{"compound": "BaMgF4", "space_group": "Cmc21", "system": "(010) surface, 21.9 Å film", "method": "HSE12", "theoretical Eg [eV]": 9.11, "experiment": "bulk BaMgF4 (Cmc21): optical gap 9.5 eV (absorption onset from transmission and excitation spectra)"}